Calculated properties

- orthorhombic BaCuLaS₅Th (space group Fmmm, No. 69): HSE06 calculated bandgap 1.50 eV
- triclinic Na₁₇Li₃H₂(CH₃)₂(CN₂)₈ (space group P1, No. 1): r²SCAN+rVV10 calculated bandgap 4.10 eV
- 2H-copper indium oxide (space group P6₃/mmc, No. 194): HSE06 calculated bandgap 1.68 eV
- monoclinic MoO₁₄Ta₂Ti₂Zr (space group P2₁/m, No. 11): r²SCAN+rVV10 calculated bandgap 1.82 eV
- monoclinic Cs₂GeMgSe₂Te₂ (space group Cc, No. 9): HSE06+D3 calculated bandgap 2.11 eV
- (NH4)3KSn4F12 (space group R3): r²SCAN calculated bandgap 4.16 eV
- Sr3SnTe4 (space group R-3m): HSE06 calculated bandgap 1.96 eV
- cubic B₂Ca₃N₄ (space group I2₁3, No. 199): HSE06 calculated bandgap 3.34 eV
- orthorhombic BeF₆MgZn (space group Pna2₁, No. 33): HSE06 calculated bandgap 7.55 eV
- rock-salt magnesium selenide: HSE06 calculated bandgap 2.68 eV; vs lab value: MgSe (zinc blende, F-43m): band gap 4.05 eV (300 K)
- cubic Ba₄Ge₂Te₃ (space group F4̄3m, No. 216): HSE06 calculated bandgap 0.21 eV
- hexagonal CaRh₂Zn₃ (space group P6/mmm, No. 191): PBEsol calculated bandgap 0.00 eV
- defect chalcopyrite cadmium indium selenide: DD-RSH-CAM with spin-orbit coupling calculated bandgap 2.10 eV; vs lab value: band gap 1.3 eV (β, indirect, absorption edge)
- Tl11AgSr12Br24Cl12 (space group Imm2): HSE06 calculated bandgap 4.57 eV
- orthorhombic MgRb₂S₂ (space group Ibam, No. 72): HSE06 calculated bandgap 3.77 eV
- tetragonal CaN₂Zr (space group I4₁/amd, No. 141): DD-r²SCANH with spin-orbit coupling calculated bandgap 0.95 eV
- sillimanite (Al₂O₅Si): r²SCAN calculated bandgap 5.96 eV; vs lab value: band gap 9.1 eV (single crystal, XPS valence edge plus core-level electron energy loss onset)
- rhombohedral Li₆LuN₃ (space group R3̄m, No. 166): HSE06 calculated bandgap 1.52 eV
- hexagonal Ga₄O₇Sr (space group P6₃/m, No. 176): HSE06 calculated bandgap 4.81 eV
- tetragonal BaLaPd₆ (space group P4/mmm, No. 123): r²SCAN calculated bandgap 0.00 eV
- orthorhombic Bi₅Cl₄I₄La₃O₈ (space group Cmm2, No. 35): r²SCAN+rVV10 calculated bandgap 2.61 eV
- trigonal CaCrO₆Te (space group P3̄1c, No. 163): r²SCAN calculated bandgap 0.86 eV
- monoclinic AgCsKNbS₄ (space group C2/c, No. 15): r²SCAN calculated bandgap 2.49 eV
- La3Ag3Sb4 (space group I-43d): HSE06 calculated bandgap 0.82 eV
- triclinic Cu₂O₁₁Ti₅ (space group P1̄, No. 2): HSE06 calculated bandgap 2.30 eV
- rhombohedral AlCoO₃ (space group R3c, No. 161): DD-r²SCANH calculated bandgap 3.83 eV
- monoclinic Ge₃K₂Sr₁₄Te₉ (space group P2, No. 3): HSE06 calculated bandgap 1.42 eV
- monoclinic Eu₄Hf₁₃N₂₁ (space group C2/m, No. 12): PBEsol calculated bandgap 0.00 eV
- trigonal Cr₂Ge₃O₁₈Sr₆W (space group P3̄m1, No. 164): HSE06 calculated bandgap 3.04 eV
- BiSc2SbO6 (space group R3): HSE06 calculated bandgap 4.34 eV
- rhombohedral IrK₃LaO₆ (space group R3̄c, No. 167): r²SCAN calculated bandgap 0.99 eV
- orthorhombic C₂Cr₂Mo (space group Pnma, No. 62): r²SCAN calculated bandgap 0.00 eV